Mn2NiZnC in P4/mmm (spins up-up-down) was studied in BEEF-vdW, where its magnetic moment per atom equals 0.3 Bohr magnetons per atom.
Within r2SCAN meta-GGA, an ultrathin sheet of FeCl2 (remark: doubtful: this method may have relaxed the cell to another structure than the given one) is found to have a magnetic moment per atom of 1.3 Bohr magnetons per atom.
Ni4Ag5 in I4/mmm was studied in r2SCAN+rVV10, where its magnetic moment per atom equals 0.3 Bohr magnetons per atom.
Within rev-vdW-DF2, MoPt2Se6 in C2/m is found to have a magnetic moment per atom of 0.2 Bohr magnetons per atom.
Within WC, VMnFeGa in F-43m is found to have a magnetic moment per atom of 0.2 Bohr magnetons per atom. In experiments on VMnFeGa (alloy, disordered L2_1-type Heusler, Fe/Mn mixed 50:50, Fm-3m), the saturation moment per atom is 0.23 μB (5 K, isothermal magnetization).
Within HSE06 hybrid DFT, FeCu3C6N6 in P-31m ((11-20) biaxial strain, ε = -1.5%) is found to have a magnetic moment per atom of 0.1 Bohr magnetons per atom.
Within DFT (PBEsol), A-Ce2O3 is found to have a magnetic moment per atom of 0.4 Bohr magnetons per atom.
ordered Co3PdSi0.5Ge1.5 in P3m1 was studied in DFT-LDA, where its magnetic moment per atom equals 0.0 Bohr magnetons per atom.
CoAg6Al in P4/mmm was studied in r2SCAN meta-GGA, where its magnetic moment per atom equals 0.0 Bohr magnetons per atom.
Within DFT (PBEsol), ZrNbMn4 in F-43m (spins up-up-down-down) is found to have a magnetic moment per atom of 0.0 Bohr magnetons per atom.
Mn2AlB2 MAB phase in Cmmm (+2% uniaxial strain parallel to [001]) was studied in MVS, where its magnetic moment per atom equals 0.9 Bohr magnetons per atom.
Within BEEF-vdW, PtNi in R-3m is found to have a magnetic moment per atom of 0.5 Bohr magnetons per atom. When PtNi (disordered, Fm-3m) is measured, the saturation moment per atom is 0.25 μB (disordered, vibrating sample magnetometer).